DFT results

DFT-PBEsol run on AlGaP2S8 [C2] finished: electron effective mass = 0.75 m_e
revPBE run on Ag5Pt [P-3m1, trigonal] finished: near-Fermi-level density of states (DOS, window half-width ≈ 0.2 eV) = 0.298 states/eV per atom
DFT-PBEsol run on NbSiC2 [P3m1, trigonal], -0.75% uniaxial strain along [1-100] finished: volume per atom = 12 Å³ per atom
PBE+D3(BJ) run on ordered CdS0.5Se0.5 [Pmn21, orthorhombic] finished: ΔE vs. Pmc21 order = 1.296 meV per atom
DFT-PBEsol run on Ga2Zn4O7 [P63/mmc, hexagonal] finished: bulk elastic modulus = 165 GPa
PBE0@PBE run on GaS, 2D form finished: EA = 3.1 eV
DFT-PBE run on MgZn3Sn2Si2N8 [C2] finished: orientationally averaged effective hole mass (harmonic average) = 1.181 m_e
DFT-r2SCAN run on Pb3Sn3Si2 [Pmm2, orthorhombic] finished: volume per atom = 33 Å³ per atom
PBE0@PBE run on Sn2K2Se5 [C2/c, monoclinic], -1% biaxial strain in the (010) plane finished: calculated band-gap energy = 2.3 eV
DFT-PBEsol run on NbP [I41md], at 2.5 GPa (remark: without LO-TO splitting) finished: highest phonon wavenumber at q = 0 (without LO–TO splitting) = 397 cm⁻¹; vs observed: NbP (I41md) at ambient pressure: highest zone-centre phonon = 391 cm⁻¹ (single crystal, Raman at room temperature)
DFT-PBEsol run on HfGeO4 [P-4m2] finished: volume per atom = 10 Å³ per atom; vs observed: HfGeO4 (I41/a): volume = 10.34 Å³/atom (diffraction)
DFT-PBE run on MoFe2 [P63/mmc, hexagonal], -1% uniaxial strain along [11-20] (remark: doubtful) finished: near-Fermi-level density of states (DOS, window half-width ≈ 0.4 eV) = 1.149 states/eV per atom, spin polarisation near the Fermi level = 11.94 %, largest local magnetic moment (spin contribution) = 1.301 μB, energy relative to the unstrained structure = 1.437 meV per atom, uniaxial stress σ (positive in tension) = -3.789 GPa
r2SCAN+rVV10 run on Si4Ge3C [P-43m], +1.5% biaxial strain in the (001) plane finished: total density of states (TDOS) at EF = 0.034 states/eV per atom, energy relative to the unstrained structure = 4.860 meV per atom, mean in-plane stress (negative in compression) = 2.836 GPa
PET-OMat-S (machine-learned potential) run on ordered PtNiGe0.5Si1.5 [Pm, monoclinic] (remark: without LO-TO splitting) finished: highest phonon wavenumber at q = 0 (without LO–TO splitting) = 381 cm⁻¹
DFT (LDA) run on 1T-TaS2, at 2 GPa finished: lowest q = 0 optical phonon frequency ν_opt (minus sign if imaginary) = 239.2 cm⁻¹
PET-OMat-S (machine-learned potential) run on GaAlPBi [Pmm2, orthorhombic] finished: volume per atom = 27 Å³ per atom
DFT-PBE run on ZrBaTe6 [Amm2, orthorhombic], +1.5% biaxial strain in the (001) plane finished: calculated band-gap energy = 0.0 eV
PET-MAD-S 1.6 (machine-learned potential) run on VMoZn6 [P4/mmm], +2.4% biaxial strain in the (100) plane, other dimensions held finished: energy relative to the unstrained structure = 14.08 meV per atom, mean in-plane stress (negative in compression) = 6.551 GPa
PET-MAD-S 1.6 (machine-learned potential) run on ZnPbSe2 [I4/mcm, tetragonal] finished: E_form = -0.6 eV atom⁻¹
PET-OMat-S (machine-learned potential) run on Li2MgPb [Fm-3m] finished: volume per atom = 20 Å³ per atom; vs observed: volume = 19.49 Å³/atom (diffraction)
DFT-r2SCAN run on TiNb2C3 [P-3m1, trigonal] (remark: doubtful: it includes the strain energy of another functional's geometry) finished: E_form = -0.8 eV atom⁻¹
DFT-PBE run on HfGe2SiO8 [Cmmm, orthorhombic] (remark: doubtful: it includes the strain energy of another functional's geometry) finished: E_form = -2.3 eV atom⁻¹
PBE+U run on MnCuK2F6 [P4mm, tetragonal] finished: volume per atom = 15 Å³ per atom
PW91 run on CsPbBr3 [Pnma] finished: E_form = -1.6 eV atom⁻¹